IrPS in Pmn21 by r²SCAN -> formation energy from the elements -0.9 eV/atom
KHgAs in Cmcm by r²SCAN, of the electrons alone, at long wavelengths -> birefringence δ 0.723, refr. index 2.714
rock-salt LaSb by GGA-PBEsol -> V/N 34 Å³/atom; vs experiment: volume = 34.17 Å³/atom (diffraction)
Ag2HgAl2Se5 in Cm by r²SCAN -> net spin moment 0.0 μ_B/atom
NaSnP in P63mc by HSE -> theoretical Eg^dir 1.70 eV
W5SiB2 in I4/mcm by r²SCAN -> spectral width of the hyperbolic region 0.00 eV, C*ab 14, CIE L* 84, CIELAB red–green component 0.00, b* (yellowness/blueness) 14, smallest principal value of ħω_p 5.12 eV
ZrSb2 in Pnma by r²SCAN+rVV10 -> ρ 7.72 g cm⁻³, E_hull (compound itself excluded from the hull) -17 meV atom⁻¹, cohesion energy 4.52 eV/atom, Fermi-level density of states 0.18 per eV per atom
ZrNiIr2 in P4/mmm by GGA-PBEsol -> square-wire resistivity ρ (w = 8 nm, T = 300 K) 19.4 micro-ohm cm
Th3P4-type Pa3As4 by r²SCAN -> ρ 10.37 g cm⁻³, E_hull (compound itself excluded from the hull) -39 meV atom⁻¹, cohesion energy 5.56 eV/atom, Fermi-level density of states 1.31 per eV per atom
NaNbTeS in P-3m1 by r²SCAN -> formation energy from the elements -1.0 eV/atom
Eu3SiO5 in P4/ncc by r²SCAN -> ρ 7.36 g cm⁻³, E_hull (compound itself excluded from the hull) 23 meV atom⁻¹, cohesion energy 5.99 eV/atom
CoGaO3 in R3c by r²SCAN+rVV10 -> V/N 9 Å³/atom
CaSeO2 in P3 by optB86b-vdW -> V/N 18 Å³/atom
Li2Ta8Au3H7 in I-4m2, element: H by a learned potential, harmonic, on a structure that the potential relaxed and DFT didn't -> MLIP-predicted lowest ω_opt(Γ) (< 0 if imaginary) 28 1/cm, highest Γ-point phonon frequency without LO-TO splitting (machine-learning potential) 1468 1/cm, MLIP-predicted frequency of the softest cell-doubling mode (negative for an unstable mode) -28 1/cm, imaginary soft-mode frequency from an ML potential (most negative value, 0 if none) -28 1/cm, maximum phonon frequency (machine-learning potential) 1511 1/cm
InPb3 in Pm-3m by GGA-PBEsol -> logarithmic average frequency of the Eliashberg function α²F(ω) with spin-orbit effects 4.3 meV, defect-free London length λL with spin-orbit effects included 47 nm, ξ0 (clean limit, with SOC) 42 nm, relative spread of the superconducting gap Δk across the Fermi surface with spin–orbit coupling (SOC) 14 %, product λ⟨ω²⟩ of EPC constant and mean square phonon frequency (SOC included) 59 meV²
β-NaFeO2-type CdGeN2 by r²SCAN -> formation energy from the elements -0.1 eV/atom